Formula & Space group & System & Theory & Remark & Result & measured \\
\hline
SrCu & P6$_{3}$/mmc & - & r2SCAN & - & DOS near E$_{F}$ (about ±0.2 eV) 0.553 states/eV per atom; isotropic shear modulus μ (Hill approximation) 12.12 GPa; Young's modulus (Voigt–Reuss–Hill average) 31.41 GPa; elastic constant C$_{11}$ 57.82 GPa; elastic constant C$_{12}$ 24.18 GPa; elastic constant C$_{13}$ 9.51 GPa & - \\
HgZnSSe & R3m & - & PBEsol & - & isotropic shear modulus μ (Hill approximation) 21.23 GPa; Young's modulus (Voigt–Reuss–Hill average) 57.18 GPa; elastic constant C$_{11}$ 93.95 GPa; elastic constant C$_{12}$ 46.72 GPa; elastic constant C$_{13}$ 42.95 GPa & - \\
V$_{2}$AuAl & I4/mmm & - & rSCAN & - & DOS near E$_{F}$ (about ±0.2 eV) 0.651 states/eV per atom & - \\
V2B & I4/mcm & at 5 GPa & OFR2 & - & DOS near E$_{F}$ (about ±0.2 eV) 0.579 states/eV per atom & - \\
MgBe4SSe4 & R3m & +2% biaxial strain in the (10-10) plane & HSE06 & - & theoretical minimum direct band gap 3.558 eV & - \\
Nb2Co3Ge & P63/mmc & - & BEEF-vdW & - & DOS near E$_{F}$ (about ±0.4 eV) 1.176 states/eV per atom & - \\
Pb$_{2}$Hg$_{3}$SnS$_{6}$ & P3m1 & - & PBEsol & - & formation energy per atom -0.29 eV atom⁻¹ & - \\
MgMn2Hg2Te5 & Cm & - & PET-OMat-S (machine-learned potential) & - & formation energy per atom -0.29 eV atom⁻¹ & - \\
Ag$_{9}$Cu & P4/m & biaxial ε$_{∥}$ = +3%, (100) plane & GFN1-xTB (tight binding) & - & atomic volume 18.7 Å3/atom & - \\
Zr$_{3}$Pt$_{2}$NiSi$_{3}$ & P3m1 & - & PBEsol & - & lowest zone-centre optic mode frequency (negative when imaginary) 74.24 cm⁻¹ & - \\
Co4PdCu & P-6 & -0.8% uniaxial strain along [11-20] & PBEsol+SOC & - & theoretical bandgap energy 0.00 eV & - \\
L12 TiCo$_{3}$ & - & - & TASK & doubtful & DOS near E$_{F}$ (about ±0.2 eV) 0.787 states/eV per atom; average electron speed at the Fermi level 2.943 10⁵ m/s; spin polarization near the Fermi level -91.19 %; max. atomic spin moment m$_{s}$ 1.292 μ_B & - \\
Ag$_{3}$TeF$_{8}$ & C222 & - & SevenNet-0 (machine-learned potential) & - & formation energy per atom -1.45 eV atom⁻¹ & - \\
C$_{4}$H$_{6}$O$_{2}$ & P2$_{1}$/c & at 1.5 GPa & PBEsol+D3(BJ) & - & theoretical minimum direct band gap 4.935 eV & - \\
Ti$_{3}$RuZn$_{2}$ & P4/mmm & +2% axial strain in the [001] direction & OFR2 & - & DOS near E$_{F}$ (about ±0.2 eV) 0.466 states/eV per atom & - \\
Mo2SSeTe2 & R3m & - & rVV10 & - & harmonic mean of the directional hole effective masses 1.127 m₀ & - \\
C$_{9}$H$_{11}$ClN$_{2}$O & P$\bar{1}$ & at 1 GPa & r2SCAN+D3(BJ) & doubtful & harmonic mean of the directional hole effective masses 1.665 m₀ & - \\
Fe$_{6}$Co$_{2}$Pt$_{3}$Ni & Amm2 & biaxial ε$_{∥}$ = +1.5%, (100) plane & PBEsol & - & net magnetic moment μ 1.75 μB/atom & - \\
Ga$_{2}$NP & Pmma & - & rev-vdW-DF2 & - & formation energy per atom -0.04 eV atom⁻¹ & - \\
NbWIr$_{6}$ & P$\bar{3}$m1 & - & PBEsol & - & formation energy per atom -0.51 eV atom⁻¹ & - \\
Tb2O3 & P-3m1 & - & r2SCAN & - & atomic volume 14.0 Å3/atom & Tb2O3 (C2/m): volume = 14.19 Å³/atom (diffraction) \\
spinel MgNi$_{2}$O$_{4}$ & - & - & HSEsol & - & theoretical bandgap energy 0.00 eV & - \\
MgScAl$_{6}$ & P4/mmm & biaxial ε$_{∥}$ = +0.5%, (001) plane & PET-OMAD-S (machine-learned potential) & - & energy relative to the unstrained structure 0.349 meV/atom; average in-plane stress (σ$_{xx}$ + σ$_{yy}$)/2 (tensile > 0) 0.650 GPa & - \\
MgSn$_{3}$ & Pm$\bar{3}$m & - & LDA & - & DOS near E$_{F}$ (about ±0.2 eV) 0.439 states/eV per atom & - \\
PbGe$_{11}$ & C222 & - & GFN1-xTB (tight binding) & - & atomic volume 25.5 Å3/atom & - \\
nickel monogermanide & P6$_{3}$/mmc & - & SCAN & doubtful: it includes the strain energy of another functional's geometry & formation energy per atom -0.33 eV atom⁻¹ & - \\
PrRhNiPbSb & P4/nmm & - & PBEsol & - & formation energy per atom -0.54 eV atom⁻¹ & - \\
SnBr2I2 & C2/c & at 1 GPa & PET-OMAD-S+D3(BJ) (machine-learned potential) & - & atomic volume 33.1 Å3/atom & - \\
BaAgGa$_{2}$ & Cmcm & - & r2SCAN+SOC & - & DOS near E$_{F}$ (about ±0.2 eV) 0.450 states/eV per atom & - \\
NaBaCoH6 & F-43m & - & vdW-DF2 & - & formation energy per atom -0.42 eV atom⁻¹ & - \\
SrPt2Zn3 & P6/mmm & - & r2SCAN & - & formation energy per atom -0.66 eV atom⁻¹ & - \\
Tl2Cu2ZrSe4 & C2/m & -0.5% biaxial strain in the (001) plane & HSE06 & - & theoretical minimum direct band gap 0.908 eV & - \\